First-principles data

wurtzite CdSe (P63mc) / TPSS / calculated smallest direct gap 0.773 eV [lab value: band gap 1.8 eV (hexagonal)]
KLiTlTaSe4 (I222) / DFT-PBEsol / calculated smallest direct gap 1.924 eV
Li2CdGeS3Se (#8) / DFT-r2SCAN / calculated smallest direct gap 2.406 eV
tetragonal BaO2 (I4/mmm) / DFT-HSE06 / calculated smallest direct gap 3.798 eV
PbHg2ZnS4 (I-42m), on the lattice of CdHg2ZnS4 / DFT-HSE06 / calculated smallest direct gap 2.439 eV
BiNbO4 (#88) / DFT-PBEsol / calculated smallest direct gap 3.036 eV [lab value: BiNbO4 (P-1): band gap 3.36 eV (powder, diffuse reflectance)]
InSnF5 (#71), +1.5% biaxial strain in the (001) plane / DD-RSH-CAM / calculated smallest direct gap 5.909 eV
2H-MoTe2 (#194), -1.5% uniaxial strain along [0001] / rev-vdW-DF2 / calculated smallest direct gap 1.006 eV [lab value: unstrained MoTe2 (P63/mmc): smallest direct gap 1.06 eV (spectroscopic ellipsometry)]
Ba2GeO4 (I4/mmm) / r²SCAN+D3(BJ)-ATM / calculated smallest direct gap 3.636 eV
GaAlB2N4 (#6), -1.5% biaxial strain in the (010) plane / DFT (LDA) / calculated smallest direct gap 4.374 eV
LiHg2AlSe4 (#82), +1% biaxial strain in the (110) plane / LC-ωPBE+SOC / calculated smallest direct gap 6.077 eV
HfO2 (P42/nmc), +2% uniaxial strain along [110], other dimensions held / DFT-PBEsol / calculated smallest direct gap 4.527 eV [lab value: unstrained HfO2 (monoclinic, P21/c): smallest direct gap 5.61 eV (powder, 300 K, diffuse reflectance)]